First-principles data

Crystal & Space group & Theory & Remark & Result & lab value \\
\hline
IrTe2 & P-3m1 & DFT-PBE & - & electronic density of states near the Fermi level (within about 0.2 eV) 0.613 states/eV per atom; ⟨v$_{F}$⟩ 5.343 10⁵ m/s; ħω_p (directional average) 4.747 eV; ħω_p,ab 5.187 eV; c-axis Drude plasma frequency 3.713 eV; direction-averaged ρλ 13.49 10⁻¹⁶ Ω m² & plasma energy 4.84 eV (roughly, in the basal plane, at 300 K, by optical reflectance, on a single crystal), plasma energy 4.84 eV (single crystal, in the basal plane, 300 K, reflectance) \\
CoNiPAs & Pmm2 & DFT (LDA) & doubtful: it includes the strain energy of another functional's geometry & formation enthalpy -0.40 eV atom⁻¹ & - \\
GeSn$_{2}$N$_{4}$ & P2$_{1}$/m & PET-OMat-S (machine-learned potential) & - & lowest zone-center optical phonon frequency (negative if imaginary) -99.53 cm^-1 & - \\
chalcopyrite magnesium silicon arsenide & I$\bar{4}$2d & DFT-PBE & - & cell volume per atom 24.1 Å³ per atom & - \\